{"formula": "hexagonal MnCoGe", "sg": "P63/mmc", "xc": "HISS", "average DOS within approximately ±0.4 eV of the Fermi level [states/eV per atom]": 0.273, "spin polarisation near the Fermi level [%]": -26.54, "largest local spin magnetic moment μ_spin [μB]": 4.033, "experimental value": "ordered moment = 2.4 μB (hexagonal Ni2In-type, for Mn, NMR)"}
{"formula": "PdCoO2 delafossite", "case": "Bi_Co, 14.3% Bi-doped", "xc": "r²SCAN", "average DOS within approximately ±0.4 eV of the Fermi level [states/eV per atom]": 0.355}
{"formula": "HfTiN2", "sg": "P63/mmc", "case": "neutral Hf-on-Ti antisite, 32-atom cell", "xc": "MS-PBEl", "average DOS within approximately ±0.4 eV of the Fermi level [states/eV per atom]": 0.128}
{"formula": "HfPtGe", "sg": "P31m", "case": "neutral H_i, cell size N_atoms = 27", "xc": "HSE12s", "average DOS within approximately ±0.4 eV of the Fermi level [states/eV per atom]": 0.235}
{"formula": "IrAl2O6", "sg": "P42/mnm", "xc": "LDA", "average DOS within approximately ±0.4 eV of the Fermi level [states/eV per atom]": 0.421}
{"formula": "Cu2Sb-type manganese aluminum germanide", "case": "Ga_Al, site fraction 1/8", "xc": "r²SCAN", "average DOS within approximately ±0.4 eV of the Fermi level [states/eV per atom]": 0.361, "spin polarisation near the Fermi level [%]": 29.48, "net μ_spin per cell [μB]": 19.09, "largest local spin magnetic moment μ_spin [μB]": 2.640}
{"formula": "Ag3Cu2Al5", "sg": "Cm", "case": "neutral Ag_Al (next to 5 Ag, 6 Al and 1 Cu), cell size N_atoms = 30", "xc": "PBEsol", "average DOS within approximately ±0.4 eV of the Fermi level [states/eV per atom]": 0.245}
{"formula": "V4InC2Sb", "sg": "P-6m2", "case": "Hg_In, site fraction 1/4", "xc": "HISS", "average DOS within approximately ±0.4 eV of the Fermi level [states/eV per atom]": 0.443}
{"formula": "NbTi2Mo2S10", "sg": "Cm", "case": "neutral Va_Ti (site 2 of 2), cell size N_atoms = 30", "xc": "GFN1-xTB (tight binding)", "remark": "doubtful: the cell, or its vacuum, may be too small for this result", "average DOS within approximately ±0.4 eV of the Fermi level [states/eV per atom]": 0.630}
{"formula": "LaZrNi8B2", "sg": "P6/mmm", "xc": "vdW-DF", "average DOS within approximately ±0.4 eV of the Fermi level [states/eV per atom]": 0.607}
{"formula": "Ti3NbCo2", "sg": "P4/mmm", "xc": "r²SCAN", "average DOS within approximately ±0.4 eV of the Fermi level [states/eV per atom]": 1.018, "arithmetic mean of the Voigt and Reuss shear moduli [GPa]": 52.98, "Young's modulus (Voigt–Reuss–Hill average) [GPa]": 144.0, "elastic stiffness constant C11 [GPa]": 250.2, "elastic stiffness constant C12 [GPa]": 147.4, "elastic stiffness constant C13 [GPa]": 139.4}
{"formula": "NbW7", "sg": "P4/mmm", "case": "Mo substituting for W (site 4 of 4), 1 in 28", "xc": "PBEsol", "average DOS within approximately ±0.4 eV of the Fermi level [states/eV per atom]": 0.420}
{"formula": "DyAgCu4", "sg": "F-43m", "xc": "PBEsol+U", "remark": "doubtful: the cells may be in different spin or electronic states, so their differences needn't come from the stated change", "average DOS within approximately ±0.4 eV of the Fermi level [states/eV per atom]": 0.992, "spin polarisation near the Fermi level [%]": -51.97, "largest local spin magnetic moment μ_spin [μB]": 4.436}
{"formula": "ordered K0.5Rb0.5PtF6", "sg": "R-3m", "xc": "BLYP", "average DOS within approximately ±0.4 eV of the Fermi level [states/eV per atom]": 0.900}
{"formula": "MgSc3Ru2", "sg": "P4/mmm", "case": "Pt_Ru, site fraction 1/8", "xc": "r²SCAN", "average DOS within approximately ±0.4 eV of the Fermi level [states/eV per atom]": 0.493}
{"formula": "TiAuIn", "sg": "Cmcm", "xc": "LDA", "remark": "doubtful: the average over energy may be far from the value at the Fermi level itself, and can even change the other way", "average DOS within approximately ±0.4 eV of the Fermi level [states/eV per atom]": 0.967}
{"formula": "CaCu2Sb2O4Se2", "sg": "C2/m", "xc": "r²SCAN+D3(BJ)", "average DOS within approximately ±0.4 eV of the Fermi level [states/eV per atom]": 0.343}
{"formula": "BaRh2Sb", "sg": "R-3m", "case": "Ge_Sb, site fraction 1/8", "xc": "r²SCAN", "average DOS within approximately ±0.4 eV of the Fermi level [states/eV per atom]": 0.459}
{"formula": "Sr2ScTiO6", "sg": "C2/m", "case": "neutral O_i, cell size N_atoms = 30", "xc": "HSE06", "average DOS within approximately ±0.4 eV of the Fermi level [states/eV per atom]": 0.191, "spin polarisation near the Fermi level [%]": -59.53, "net μ_spin per cell [μB]": 1, "largest local spin magnetic moment μ_spin [μB]": 0.123}
{"formula": "TiNb2TaC4", "sg": "P4/mmm", "xc": "PBEsol", "average DOS within approximately ±0.4 eV of the Fermi level [states/eV per atom]": 0.343}
{"formula": "hexagonal pentaniobium trisilicide", "xc": "rMS-RPBEl", "average DOS within approximately ±0.4 eV of the Fermi level [states/eV per atom]": 0.684}
{"formula": "A15 V3Pd", "xc": "HSE06", "average DOS within approximately ±0.4 eV of the Fermi level [states/eV per atom]": 0.900}
{"formula": "TbGa6", "sg": "P4/nbm", "xc": "r²SCAN", "average DOS within approximately ±0.4 eV of the Fermi level [states/eV per atom]": 0.680, "spin polarisation near the Fermi level [%]": -75.17, "largest local spin magnetic moment μ_spin [μB]": 5.974}
{"formula": "Ca3Ni2Ga3", "sg": "P-1", "xc": "LDA", "average DOS within approximately ±0.4 eV of the Fermi level [states/eV per atom]": 0.524}
{"formula": "Mg2ScSn", "sg": "P4/mmm", "case": "neutral Sc-on-Sn antisite, 32-atom cell", "xc": "HSE06", "average DOS within approximately ±0.4 eV of the Fermi level [states/eV per atom]": 0.383}
{"formula": "moncheite (platinum ditelluride)", "case": "Ge_Pt, site fraction 1/9", "xc": "r²SCAN", "average DOS within approximately ±0.4 eV of the Fermi level [states/eV per atom]": 0.327}
{"formula": "La2VPt3Si4", "sg": "P-4m2", "xc": "v2-sregTM", "average DOS within approximately ±0.4 eV of the Fermi level [states/eV per atom]": 0.547, "spin polarisation near the Fermi level [%]": 13.50, "largest local spin magnetic moment μ_spin [μB]": 1.667}
{"formula": "NbW2S3Te3", "sg": "Cm", "case": "neutral Va_S (site 2 of 3), cell size N_atoms = 27", "xc": "vdW-DF3-opt2", "average DOS within approximately ±0.4 eV of the Fermi level [states/eV per atom]": 0.421}
{"formula": "Ta15W", "sg": "Pm-3m", "case": "Zr_Ta (site 1 of 4), site fraction 1/30", "xc": "PBEsol", "average DOS within approximately ±0.4 eV of the Fermi level [states/eV per atom]": 1.240}
{"formula": "Y2HfIr3", "sg": "P4/mmm", "xc": "r²SCAN", "average DOS within approximately ±0.4 eV of the Fermi level [states/eV per atom]": 0.473}
{"formula": "TiW7", "sg": "P-4m2", "xc": "vdW-DF3-opt1", "average DOS within approximately ±0.4 eV of the Fermi level [states/eV per atom]": 0.668}
{"formula": "Pd6AuAg", "sg": "P4/mmm", "xc": "mBEEF", "average DOS within approximately ±0.4 eV of the Fermi level [states/eV per atom]": 1.066}